formula; symmetry; system; measured; method; remark; result
Au7Cu2; P-31m; -; -; DFT-PBEsol; -; density of states within about 0.4 eV of the Fermi energy 0.275 states/eV per atom
Fe2Rh4Pt3; C2/m; -; -; MACE-MPA-0 (machine-learned potential); not the ground state; compression modulus 240 GPa
MgNbIrNi; F-43m; Co substituting for Ir, 1 in 8; -; DFT-r2SCAN; -; density of states within about 0.4 eV of the Fermi energy 0.823 states/eV per atom
Ba2SrCl6; Immm; -; -; r2SCAN+SOC; -; volume per atom 31.5 Å³/atom
ordered CaIn0.5Ga0.5N; P4mm; Ca-site Yb (Yb_{Ca}) (site 1 of 2), 1 in 8; -; DFT-HSE06; doubtful: a missing or small moment may come from starting with too little spin, or none; density of states within about 0.4 eV of the Fermi energy 0.217 states/eV per atom
Mg2SiO4; Fddd; Si-site Ga (Ga_{Si}), 1 in 4; undoped Mg2SiO4 (forsterite, Pnma): band gap = 8.7 eV (300 K, normal-incidence specular reflectance); HSEsol; -; "calculated largest gap near E_F 4.951 eV; calculated HOMO-LUMO gap 0.049 eV; total magnetic moment per cell 1 Bohr magnetons; largest on-site spin moment 0.164 Bohr magnetons"
FeSn4; P4/mcc; -; -; DFT-HSE06; doubtful; density of states within about 0.2 eV of the Fermi energy 0.136 states/eV per atom
EuAl2Ge2; P-3m1; -; saturation moment per atom = 1.4 μB (trigonal CaAl2Si2-type, single crystal, 2 K, isothermal magnetization); DFT-PBEsol; -; net spin moment 1.37 μB per atom
CaPdCuGa; R3m; neutral Pd vacancy, 32-atom cell, from the pure elements; -; DFT-PBEsol; -; ΔE_f 1.45 eV
ordered Sn0.0625Ge0.5625Si0.375; R3m; neutral missing Ge atom (V_{Ge}) (site 7 of 9), 48-atom cell; -; DFT-HSE06; -; calculated HOMO-LUMO gap 0.000 eV
Ag2BaFeV2O8; P-3m1; -; -; PBEsol+DMFT; -; "largest long-lived d-shell local moment in the paramagnetic state 3.756 Bohr magnetons; largest equal-time local magnetic moment of any d shell 3.799 Bohr magnetons"
Si3Ge2C; Cmc21; -; -; vdW-DF3-opt1; -; mixing energy relative to SiC and SiGe in the P63mc structure 145.0 meV atom⁻¹
PdPS; P213; neutral missing S atom (V_{S}), 24-atom cell, from the pure elements; -; SOGGA11; doubtful: it includes the strain energy of another functional's geometry; ΔE_f 1.70 eV
MgZn5Te6; P3m1; Zn-site Ga (Ga_{Zn}) (site 2 of 5), 1 in 15; -; DFT-PBEsol; doubtful; calculated largest gap near E_F 0.803 eV
ScZn2(10-10) surface; P63/mmc; 4.5 Å film; -; r2SCAN+rVV10; -; γ_surf 1.54 J m-2
BiF3; Pnma; (100) surface, 6.5 Å film; -; DFT-HSE06; -; valence band maximum below the vacuum level 8.77 eV
YSc2In3N6; P4mm; neutral missing Sc atom (V_{Sc}) (site 1 of 2), 48-atom cell, from the pure elements; -; r2SCAN+D3(BJ)-ATM; -; ΔE_f 9.88 eV
In7P3As3Sb; Imm2; -; -; DFT-HSE06; -; "calculated largest gap near E_F 0.483 eV; calculated HOMO-LUMO gap 0.483 eV"
CaSb2O4; C2/m; sheet, 2 layers; -; r2SCAN+rVV10; -; calculated direct band gap 3.364 eV
Sc2Ni6B(111) surface; Fm-3m; 4.3 Å film; -; DFT-PBEsol; -; γ_surf 1.94 J m-2
Zr2TiGeO8; Cmmm; (100) surface, 9.9 Å film; -; DFT-HSE06; -; valence band maximum below the vacuum level 8.62 eV
Co2PdNi6; C2/m; (001) surface, 14.2 Å film; -; SevenNet-l3i5 (machine-learned potential); -; γ_surf 2.75 J m-2
Mg2TaN3; C2/m; -; -; HISS+SOC; -; "calculated direct band gap 3.097 eV; hole effective mass m_h* harmonically averaged over directions 0.519 m_e"
NaSnF2Cl; P21/m; -; -; DFT-HSE06; -; average electron effective mass 0.77 m_e
Ba2MgF6; I4/mmm; -; -; SevenNet-0 (machine-learned potential); -; "stiffness matrix element C44 30.65 GPa; ν_VRH 0.273; aggregate compressional wave velocity V_P 4.408 km s⁻¹; speed of sound (shear waves, polycrystal) 2.463 km s⁻¹; Debye temperature derived from elastic moduli 327.3 K"
Cd3S2Te; Fdd2; S-site Cl (Cl_{S}) (site 3 of 3), 1 in 8; -; DFT-PBEsol; -; "calculated largest gap near E_F 0.533 eV; calculated HOMO-LUMO gap 0.000 eV"
Ca2TiIr3; P63/mmc; Ti-site Sc (Sc_{Ti}), 1 in 6; -; PET-OMat-S (machine-learned potential); -; substitution energy 0.07 eV
ordered Ta0.125Nb0.875As0.375P0.625; C2; neutral missing Nb atom (V_{Nb}) (site 1 of 4), 32-atom cell; -; WC; -; calculated HOMO-LUMO gap 0.000 eV
RbYIn2Cl6; R3; neutral Y self-interstitial (Y_{i}), 30-atom cell, from the pure elements; -; DFT-r2SCAN; doubtful: it includes the strain energy of another functional's geometry; ΔE_f -0.30 eV
Ba2V3O9; P21; vanadium-site Br (Br_{V}) (site 2 of 3), 1 in 6; -; DFT-HSE06; -; "lattice parameter a 8.803 angstrom; length of lattice vector b 5.810 angstrom; length of lattice vector c 9.867 angstrom; mean distance between the dopant and its 4 nearest neighbours 1.874 angstrom; relative change in volume per atom 4.812 %"
Li4MoO5; P-1; Br substituting for O (site 2 of 5), 1 in 20; -; DFT-HSE06; doubtful; calculated largest gap near E_F 2.298 eV
Hf2ZrNb2S10; P3m1; Nb-site vanadium (site 1 of 2), 1 in 6; -; HSE06+D3(BJ); -; "density of states within about 0.4 eV of the Fermi energy 0.127 states/eV per atom; spin polarization near E_F 17.46 %; total magnetic moment per cell 5.966 Bohr magnetons; largest on-site spin moment 2.258 Bohr magnetons"